We ran r²SCAN+rVV10 on Ba2CrP2 (Ibam) and found that its computed bandgap energy is 0.00 eV.
We ran HSE on cubic SrTaO3 and found that its computed bandgap energy is 0.00 eV.
We ran HSE on RbS (P3121) and found that its computed bandgap energy is 3.11 eV.
When K3Ag3Sb2 (R-3m) is calculated with HSE, the computed bandgap energy is 1.79 eV.
We ran HSE on Mg2ZnN2 (I4/mmm) and found that its computed bandgap energy is 2.50 eV.
When V3PN (Cmcm) is calculated with r²SCAN, the computed bandgap energy is 0.00 eV. Experiment gives V3PN (Cmcm) a band gap of 0 eV (filled Re3B type, a metal, no gap).
We ran HSE on rhombohedral double perovskite Ba2BiTaO6 and found that its computed bandgap energy is 3.62 eV. Experimentally, Ba2BiTaO6 (R-3) has a band gap of 3.2 eV (film, 40 nm, optical absorption).
We ran r²SCAN+rVV10 on Bi2GaO4Br (P4/nbm) and found that its computed bandgap energy is 2.18 eV.
When RbRuOF4 (C2/m) is calculated with r²SCAN+rVV10, the computed bandgap energy is 1.24 eV.
When NaLi3Pt2Bi2 (I-42d) is calculated with r²SCAN, the computed bandgap energy is 0.00 eV.
We ran HSE on BaInSe2Cl (Pmc21) and found that its computed bandgap energy is 2.39 eV.
We ran r²SCAN+U on Fe2UO6 (P42/mnm) and found that its computed bandgap energy is 2.07 eV.